DFT results

Formula, Symmetry, System, Functional, Cell volume per atom [Å3/atom], measured
Ga3PBi2, Imm2, -, DFT (LDA), 26.4, -
NiCu2, Fm-3m, -, DFT-PBE, 13.8, -
EuO, "Fm3̄m, no. 225", uniaxial strain ∥ [111]: +1%, LAK, 16.9, unstrained EuO (Fm-3m): volume = 17.01 Å³/atom (diffraction)
Co₃NiCu₄, "C2, no. 5", under biaxial strain of -1% in the (100) plane, MACE-MPA-0 (machine-learned potential), 11.3, -
MnBi, "P6₃/mmc, no. 194", -, AM05, 21.7, volume = 24.50 Å³/atom (diffraction)
GeSi15, Amm2, +0.5% biaxial strain in the (010) plane, GFN1-xTB (tight binding), 22.3, -
Os2B3C, Pmn21, -, PET-OMat-S (machine-learned potential), 9.2, -
wurtzite CdTe, P63mc, -, DFT (LDA), 32.6, CdTe (F-43m): volume = 34.01 Å³/atom (diffraction)
SrCaF4, R-3m, -, DFT-PBEsol, 14.6, -
Mg₂SnSiO₆, "R3, no. 146", uniaxial strain ∥ [0001]: +3.6%, PBE+D3(BJ), 10.3, -
CSi₃, "R3m, no. 160", under biaxial strain of +2.4% in the (0001) plane, DFT-PBEsol, 14.9, -
2H-WSe₂, "P6₃/mmc, no. 194", under biaxial strain of -0.5% in the (0001) plane, PBE+D3(BJ), 19.7, unstrained WSe2 (P63/mmc): volume = 20.26 Å³/atom (diffraction)
SnSi₇, "P4̄3m, no. 215", under biaxial strain of -1% in the (001) plane, MS2, 21.3, -
MgBe₂P₂, "P3̄m1, no. 164", -, DFT-PBEsol, 14.1, -
rhombohedral LaAlO₃, -, under biaxial strain of +1% in the (0001) plane, DFT-PBEsol, 11.0, unstrained LaAlO3 (R-3c): volume = 11.05 Å³/atom (diffraction)
SrMgTa₂N₄, "I4̄m2, no. 119", -, DFT-PBE, 12.1, -